DFT results

crystal	space group	system	observed	functional	remark	result
rhombohedral BaSc2HfO6	R32	-	-	PBEsol	-	hole effective mass (harmonic mean over directions) 0.900 m_e
tetragonal BaPbSn2O6	P4/mmm	-	-	r2SCAN	doubtful	hole effective mass (harmonic mean over directions) 1.446 m_e
Sn2S3Se	Imm2	+1.2% uniaxial strain along [100]	-	vdW-DF	doubtful	hole effective mass (harmonic mean over directions) 1.008 m_e
trigonal HfSnS4	P-3m1	+0.8% [11-20] uniaxial strain	-	r2SCAN+D3(BJ)	doubtful	hole effective mass (harmonic mean over directions) 0.923 m_e
CuAlO2	R-3m	on the lattice of CuCrO2	unstrained CuAlO2 (delafossite 3R, R-3m): hole mass 0.9 m_e (single crystal, in the basal plane, 300 K, ARPES)	PBE	doubtful	hole effective mass (harmonic mean over directions) 2.761 m_e
tetragonal WO3 (tungsten trioxide)	P-42_1m	(001) plane strained biaxially by +2.4%	-	BLYP	doubtful	hole effective mass (harmonic mean over directions) 1.654 m_e
tetragonal InGaP2	P-4m2	-	-	LDA	-	hole effective mass (harmonic mean over directions) 0.157 m_e
InGa5N6	Cm	-	-	PBEsol	-	hole effective mass (harmonic mean over directions) 0.390 m_e
Sr2HfTiO6	P4/mmm	at 6 GPa	-	optB88-vdW	doubtful	hole effective mass (harmonic mean over directions) 1.195 m_e
monoclinic Ga3Al3As2Sb4	Cm	(100) plane strained biaxially by -0.8%	-	r2SCAN	-	hole effective mass (harmonic mean over directions) 0.190 m_e; strain-induced change in total energy 1.479 meV/atom; average in-plane stress (σ_xx + σ_yy)/2 (tensile > 0) -1.071 GPa
ScGe2TaO6	Fm-3m	at 3 GPa	-	PBEsol	doubtful	hole effective mass (harmonic mean over directions) 1.537 m_e
4H-zinc sulfide	-	(10-10) plane strained biaxially by +0.8%	unstrained ZnS (phase not stated): hole mass 0.58 m_e (300 K, zincblende and wurtzite not distinguished)	PBE+D4	-	hole effective mass (harmonic mean over directions) 0.429 m_e
orthorhombic W2S3Te	Pmc2_1	-3.6% [100] uniaxial strain	-	r2SCAN+rVV10	-	hole effective mass (harmonic mean over directions) 1.103 m_e
3C-silicon carbide	F-43m	+3% strain along the [110] axis, no transverse cell relaxation	unstrained SiC (3C, F-43m): hole mass 0.45 m_e	GFN1-xTB (tight binding)	-	hole effective mass (harmonic mean over directions) 0.731 m_e; strain-induced change in total energy 12.49 meV/atom; axial stress under uniaxial loading (tensile positive) 11.59 GPa
rhombohedral Pb4SSe2Te	R3m	(0001) plane strained biaxially by +1%	-	LDA	-	hole effective mass (harmonic mean over directions) 0.121 m_e
orthorhombic YSc2In2N5	Cmcm	-	-	r2SCAN	-	hole effective mass (harmonic mean over directions) 0.585 m_e; energy relative to the ordered I4mm structure 2.993 meV/atom
monoclinic RbK5I6	C2/m	-	-	PBE+D3(BJ)	-	hole effective mass (harmonic mean over directions) 1.003 m_e
SrZn2P2	P-3m1	+1.5% shear strain between [11-20] and [0001]	-	PBEsol	-	hole effective mass (harmonic mean over directions) 0.209 m_e; strain-induced change in total energy 0.489 meV/atom; shear component of the stress tensor 0.529 GPa
rhombohedral Ga4Cl7	R-3m	at p = 4 GPa	-	PBEsol	-	hole effective mass (harmonic mean over directions) 1.639 m_e
LiInO2	P4/nmm	-	-	PBE	doubtful	hole effective mass (harmonic mean over directions) 2.704 m_e
monoclinic HfZrSn2O8	Pm	lattice parameters set to HfZrTi2O8 values	-	PBEsol	doubtful	hole effective mass (harmonic mean over directions) 5.411 m_e
InAlPSb	P3m1	-	-	MS2	-	hole effective mass (harmonic mean over directions) 0.229 m_e
monoclinic Os2P2NF	Pc	-	-	PBE	-	hole effective mass (harmonic mean over directions) 0.733 m_e
LaLuO3	P3m1	-	-	PBE	doubtful	hole effective mass (harmonic mean over directions) 1.176 m_e
TiSi3O8	P-4m2	-	-	rSCAN	doubtful	hole effective mass (harmonic mean over directions) 1.547 m_e
hexagonal W3MoSe8	P-6m2	-	-	GFN1-xTB (tight binding)	-	hole effective mass (harmonic mean over directions) 0.797 m_e
trigonal Mg4SnSiO8	P3m1	lattice parameters set to Mg4GeSiO8 values	-	PBEsol	doubtful	hole effective mass (harmonic mean over directions) 3.410 m_e
monoclinic BaS2 (barium disulfide)	C2/c	+6.75% shear, axes [100] and [010]	-	PBE	doubtful	hole effective mass (harmonic mean over directions) 1.452 m_e
orthorhombic LiGe2N3	Cmc2_1	-	-	SCAN	-	hole effective mass (harmonic mean over directions) 0.827 m_e
rhombohedral CdPbSSe	R3m	-	-	PBE	-	hole effective mass (harmonic mean over directions) 0.592 m_e
KScZr2O6	Amm2	-	-	r2SCAN	-	hole effective mass (harmonic mean over directions) 1.833 m_e
cubic calcium fluoride	-	+6.75% shear, axes [001] and [110]	-	revPBE	doubtful	hole effective mass (harmonic mean over directions) 2.151 m_e